Computed values

Formula; Space group; Case; Method; Remark; Result; experiment
cubic ReYBa2O6; No. 225; -; DFT (r2SCAN); the magnetic order is undecided; "site magnetic moment (max.) 0.86 Bohr magnetons; saturation magnetic polarisation Js 0.00 T; Fermi-level spin polarization magnitude 0.0 %; lowest energy among non-FM spin configurations, referenced to FM -4 meV per magnetic atom"; ordered moment = 0.47 μB (powder, for Re, 6 K, elastic neutron scattering)
orthorhombic lithium difluorophosphate (LiPO2F2); No. 62; -; PBE0; -; total magnetic moment per atom 0.00 μ_B/atom; -
monoclinic FeCrO5P; No. 15; transition: Néel; r2SCAN+U fit to orders, mean field; -; Néel temperature in the mean-field approximation from a fit to the energies of magnetic configurations 148 K; -
full-Heusler GaNbFe2; No. 225; -; DFT (r2SCAN); -; total magnetic moment per atom 0.00 μ_B/atom; -
TlPbBrCl2; Cmcm; -; r2SCAN+rVV10; -; "crystal density 6.01 g cm⁻³; E_compound − E_competing phases 41 meV per atom; E_coh 3.14 eV atom⁻¹"; -
cubic Co4MnMg; No. 216; -; DFT (r2SCAN); -; total magnetic moment per atom 1.79 μ_B/atom; -
trigonal V2Fe4O11; No. 150; -; r2SCAN+rVV10; -; "site magnetic moment (max.) 3.79 Bohr magnetons; saturation magnetic polarisation Js 0.00 T; lowest energy among non-FM spin configurations, referenced to FM -185 meV per magnetic atom"; -
hexagonal Os2Co3Si; No. 194; -; DFT (r2SCAN); -; calculated VBM–CBM gap 0.00 eV; -
trigonal Mn2AsCl; No. 164; -; r2SCAN+U+rVV10; -; crystal density 4.31 g cm⁻³; -
chalcopyrite magnesium silicon nitride; No. 122; -; DFT (r2SCAN); -; "crystal density 3.16 g cm⁻³; E_compound − E_competing phases 33 meV per atom; E_coh 5.33 eV atom⁻¹"; MgSiN2 (Pna21): density = 3.12 g/cm³ (X-ray density, X-ray powder diffraction)
monoclinic RhLi5O4; No. 12; -; DFT (r2SCAN); -; "crystal density 3.38 g cm⁻³; E_compound − E_competing phases 33 meV per atom; E_coh 4.19 eV atom⁻¹"; -
β-Zr2N2S; -; -; DFT (PBE); -; "crystal density 5.49 g cm⁻³; E_compound − E_competing phases -163 meV per atom; E_coh 6.91 eV atom⁻¹"; -
tetragonal potassium tetrachlorogallate (KGaCl4); No. 82; -; hybrid DFT (HSE06); -; calculated smallest direct gap 6.07 eV; -
orthorhombic In2GeP2; No. 44; -; hybrid DFT (HSE06); -; calculated VBM–CBM gap 1.10 eV; -
tetragonal CeAsS; No. 129; -; DFT (PBEsol); -; volume 20.8 Å³ per atom; -
tetragonal Rh4Ni7H4; No. 139; -; DFT (r2SCAN); -; volume 9.2 Å³ per atom; -
triclinic (C4H8S2)(Br2); No. 2; -; r2SCAN+D4; -; "crystal density 2.21 g cm⁻³; E_compound − E_competing phases 70 meV per atom"; -
cubic OsCaCs2H6; No. 225; -; DFT (r2SCAN); -; "shear modulus of elasticity 16.4 GPa; elastic modulus (E) 43.6 GPa"; -
orthorhombic KNaFeO5P; No. 40; -; DFT (r2SCAN); -; total magnetic moment per atom 0.00 μ_B/atom; -
Ba3Tb8C4Cl14; P-3; -; r2SCAN+rVV10; -; formation energy per atom -2.14 eV atom⁻¹; -
monoclinic RuFeO4; No. 14; -; r2SCAN+U; -; "crystal density 5.81 g cm⁻³; E_compound − E_competing phases -17 meV per atom"; -
orthorhombic Ni4La6O13; No. 38; -; r2SCAN+U; -; volume 13.5 Å³ per atom; -
rhombohedral VCrFeO7; No. 146; -; PBE+U; -; "site magnetic moment (max.) 3.86 Bohr magnetons; saturation magnetic polarisation Js 0.00 T; lowest energy among non-FM spin configurations, referenced to FM -9 meV per magnetic atom"; -
triclinic Ag4P2O7; No. 1; -; DFT (r2SCAN); -; "crystal density 5.63 g cm⁻³; E_compound − E_competing phases 17 meV per atom; E_coh 4.31 eV atom⁻¹"; Ag4P2O7 (phase not stated): density = 5.306 g/cm³ (280.7 K)
tetragonal cupric oxide (CuO); No. 131; -; r2SCAN+rVV10; -; calculated smallest direct gap 0.83 eV; -
TiBe2Ga; Fm-3m; -; DFT (r2SCAN); -; B0 115 GPa; -
tetragonal ordered Cd0.5Zn0.5S; No. 122; -; r2SCAN+rVV10; -; formation energy per atom -0.87 eV atom⁻¹; -
hexagonal PbCs2F6; No. 189; -; HSEsol; -; "calculated smallest direct gap 4.29 eV; crystal density 6.33 g cm⁻³; E_compound − E_competing phases 142 meV per atom"; -
RbTlHg2Br6; P21/m; no spin; r2SCAN+rVV10; -; volume 32.2 Å³ per atom; -
hexagonal samaria (Sm2O3); No. 173; -; DFT (r2SCAN); -; formation energy per atom -3.29 eV atom⁻¹; Sm2O3 (B-type monoclinic, C2/m): formation enthalpy = -1815.4 kJ/mol
TlPrHgTe3; Pnma; -; r2SCAN+rVV10; 4f moments left out; total magnetic moment per atom 0.00 μ_B/atom; -
monoclinic VMnNiO5; No. 15; -; r2SCAN+U; -; total magnetic moment per atom 0.25 μ_B/atom; -